First-principles data

We ran GGA-PBEsol on MgDy (space group Pm-3m) and found that its mean density of states in a window of roughly ±0.2 eV centred on EF is 8.619 states/eV per atom, its ⟨vF⟩ is 0.441 10⁵ m/s, its spin polarisation in the vicinity of the Fermi level is -85.82 % and its maximum local spin moment is 4.649 Bohr magnetons. In experiments on MgDy (Pm-3m), the ordered moment is 6 μB (powder, for Dy, neutron diffraction).